Computed values

LiNi6Sn4 (space group R-3m) by PBE -> energy of formation -0.2 eV per atom
Ba2OTe (space group P3m1), at 3 GPa by HSE06@PBE -> theoretical smallest direct gap 1.693 eV [lab value: Ba2OTe (P4/nmm): optical gap = 2.93 eV (for light polarised perpendicular to c, at an unstated temperature, by optical absorption, on a thin flake of a single crystal)]
BP (space group Fmm2) by PBE+D2 -> density of states within about 0.2 eV of the Fermi level 0.044 states/eV per atom, energy relative to the zinc blende structure 482.8 meV/atom
Ti4HfC2N3 (space group R3m), +1% (0001) biaxial strain, out-of-plane dimension fixed by PBEsol -> theoretical band gap 0.0 eV